LaNi2Si2 (I4/mmm, tetragonal) | rev-vdW-DF2 | E_f: -0.79 eV/atom
ordered Ba0.5Sr0.5HfO3 (Imm2, orthorhombic) | DFT-LDA (remark: doubtful: it includes the strain energy of another functional's geometry) | E_f: -3.70 eV/atom
ordered SnSi1.5Ge0.5C2 (P3m1, trigonal) | SevenNet-l3i5 (machine-learned potential) (remark: doubtful: it includes the strain energy of another functional's geometry) | E_f: 0.18 eV/atom
TiSSe, 2D sheet | DFT (PBE) | E_f: -1.08 eV/atom
NiAs-type titanium arsenide | DFT (PBE) | E_f: -0.91 eV/atom
Ba3Ti2SnO9 (Cmmm) | r2SCAN meta-GGA | E_f: -3.13 eV/atom
LaFeS3 (Pm-3m, cubic) | SevenNet-l3i5 (machine-learned potential) | E_f: -1.03 eV/atom
TiIn2Bi2As (P-6m2, hexagonal) | MACE-MPA-0 (machine-learned potential) (remark: not the ground state; doubtful: it includes the strain energy of another functional's geometry) | E_f: 0.15 eV/atom
Na2LaBiSb (P4/nmm, tetragonal) | DFT (PBEsol) | E_f: -0.43 eV/atom
zinc metatitanate (Imma, orthorhombic) | DFT (PBEsol) | E_f: -2.36 eV/atom; vs lab value: ZnTiO3 (R-3): formation enthalpy -309.1 kcal/mol, or -2.681 eV/atom (298 K)
K6InAuS4 (R-3) | PET-OMat-S (machine-learned potential) | E_f: -0.85 eV/atom
MgCu2Te2 (P-4m2) | r2SCAN meta-GGA | E_f: -0.34 eV/atom
Au3Al2GaTe6 (Cm, monoclinic) | DFT (PBE) (remark: doubtful: it includes the strain energy of another functional's geometry) | E_f: -0.21 eV/atom
Ir2PtCuAl8 (C222, orthorhombic) | DFT (PBEsol) | E_f: -0.52 eV/atom
SrPbHf2O6 (I-42m, tetragonal) | SevenNet-0 (machine-learned potential) | E_f: -3.02 eV/atom
YGa4N5 (R-3m) | DFT (PBE) (remark: doubtful: it includes the strain energy of another functional's geometry) | E_f: -0.24 eV/atom
Cd2Sb2Te5 (P-3m1, trigonal) | r2SCAN+D4 (remark: doubtful: it includes the strain energy of another functional's geometry) | E_f: -0.26 eV/atom
B2PSb (P3m1, trigonal) | PET-OMAD-S (machine-learned potential) | E_f: 0.12 eV/atom
PbNbO3 (Pm-3m, cubic) | r2SCAN meta-GGA | E_f: -2.22 eV/atom
ordered CuGa0.5Al0.5O2 (P-3m1, trigonal) | rSCAN | E_f: -1.88 eV/atom
Fe2CS (Pmc21, orthorhombic) | DFT (PBE) (remark: doubtful: it includes the strain energy of another functional's geometry) | E_f: 0.11 eV/atom
SiGe (I-4m2) | PBEsol+SOC | E_f: 0.23 eV/atom
Ag3Cu5O4 (C2, monoclinic) | PBEsol+D3(BJ) (remark: doubtful: it includes the strain energy of another functional's geometry) | E_f: -0.15 eV/atom
ZrSiC2 (Cm, monoclinic) | PET-MAD-S 1.6 (machine-learned potential) | E_f: -0.30 eV/atom
zinc sulfide (P3m1, trigonal) | DFT (PBE) (remark: doubtful: it includes the strain energy of another functional's geometry) | E_f: -0.79 eV/atom; vs lab value: ZnS (F-43m): formation enthalpy -206.1 kJ/mol
Ba2RuTaO6 (Fm-3m, cubic) | r2SCAN+rVV10 (remark: doubtful: it includes the strain energy of another functional's geometry) | E_f: -2.85 eV/atom
ordered GeSe0.2Te0.8 (I4/mmm, tetragonal) | r2SCAN meta-GGA | E_f: -0.01 eV/atom
ReFePt2 (Pmmm, orthorhombic) | r2SCAN meta-GGA (remark: not the ground state; doubtful: it includes the strain energy of another functional's geometry) | E_f: -0.09 eV/atom
K5LiF6 (P-3m1, trigonal) | DFT (PBEsol) (remark: doubtful: it includes the strain energy of another functional's geometry) | E_f: -2.67 eV/atom
MoReSe4 (P-6m2) | DFT-LDA (remark: doubtful: it includes the strain energy of another functional's geometry) | E_f: -0.39 eV/atom
BaMg2Bi2 (P-3m1, trigonal) | DFT (PBEsol) | E_f: -0.65 eV/atom
Ni2Tc2O7 (I41/amd, tetragonal) | PBE+U | E_f: -1.48 eV/atom